DFT results

* Ge2Bi2O5 [P-3m1]: rVV10 ΔHf -1.0 eV per atom
* Pb3Sn2SeTe4 [R3m]: r2SCAN+rVV10 (remark: doubtful) CBM effective mass 0.13 m_0
* HgZn3Se2Te2 [P3m1]: PET-MAD-S 1.6 (machine-learned potential) V/N 27 A^3/atom
* CoZnTi4N2 [Amm2], biaxially strained by +2.4% in the (010) plane: r²SCAN V/N 12 A^3/atom
* ZrHf2S3Se3 [P3m1]: r2SCAN+D3(BJ) CBM effective mass 0.61 m_0
* NbS2 [P63/mmc]: SevenNet-0 (machine-learned potential) (remark: doubtful: it includes the strain energy of another functional's geometry) ΔHf -1.0 eV per atom; vs measured: NbS2 (phase not stated): formation enthalpy -356 kJ/mol (298.15 K)
* RuVGe [P-6m2], lattice fixed to that of NbRuGe: HSE06 lowest zone-centre optic mode frequency (negative when imaginary) 69.07 cm-1
* TiCsKRbOF5 [Imm2]: SevenNet-l3i5 (machine-learned potential) lowest zone-centre optic mode frequency (negative when imaginary) -60.29 cm-1
* ordered Cs0.25K0.25Rb0.5BrF [Amm2]: r2SCAN+D4 static dielectric constant ε0 10
* Ag3Pd4 [I4/mmm], lattice fixed to that of Au4Ag3: PBEsol density of states N(E) averaged over approximately EF ± 0.2 eV 1.007 states/eV per atom
* HfO2 [Pca21]: SevenNet-l3i5 (machine-learned potential) V/N 11 A^3/atom; vs measured: HfO2 (P21/c): volume 11.53 Å³/atom (diffraction)
* Ce2N2Se [P-3m1], -3% (0001) biaxial strain, out-of-plane dimension fixed: r²SCAN (remark: without LO-TO splitting) top zone-centre optical mode 462 cm-1
* Cd3Zn2Al [Cmmm]: r2SCAN+D3(BJ)-ATM+SOC V/N 19 A^3/atom
* Ag2LaPtGa [I4mm]: PBEsol density of states N(E) averaged over approximately EF ± 0.2 eV 0.364 states/eV per atom, GH 35.32 GPa, Young's modulus E in the Hill approximation 94.94 GPa, elastic stiffness c11 126.2 GPa, elastic stiffness c12 93.66 GPa, elastic stiffness c13 79.49 GPa
* Li2CN2 [R-3m]: HSE06 computed smallest direct gap 5.559 eV
* ordered Sn0.25Si0.25Ge0.5 [Pmm2]: PET-OMat-S (machine-learned potential) V/N 26 A^3/atom
* PbBa2SrTeSe3 [Pm]: evGW0@r2SCAN computed E_gap 3.2 eV
* Ba2CaTaS6 [C2/m]: r²SCAN ρ_calc 4.415 g/cc, mean nearest-neighbour (NN) spacing 2.605 Å, unit-cell edge length a 12.34 Å, lattice constant b 6.939 Å, c 7.382 Å, β (conventional cell) 125.1 degrees
* B2 AlRh: PET-OMAD-S (machine-learned potential) V/N 13 A^3/atom
* NiNbGe [I4/mmm]: r²SCAN electron-phonon resistivity at 300 K 40 μΩ-cm
* ordered YAl0.5In0.5Br4 [P-1], lattice fixed to that of Y2AlInI8: rVV10 (remark: without LO-TO splitting) top zone-centre optical mode 197 cm-1
* Pd2Ca3 [Immm]: AM05 density of states N(E) averaged over approximately EF ± 0.2 eV 0.463 states/eV per atom
* HfMg6O8 [Fm-3m]: TASK CBM effective mass 1.55 m_0
* ordered AlP0.5As0.5 [P3m1], +2.4% (0001) biaxial strain, out-of-plane dimension fixed: r2SCANh computed smallest direct gap 2.634 eV, elastic strain energy 15.41 meV/atom, average in-plane stress (tensile positive) 4.627 GPa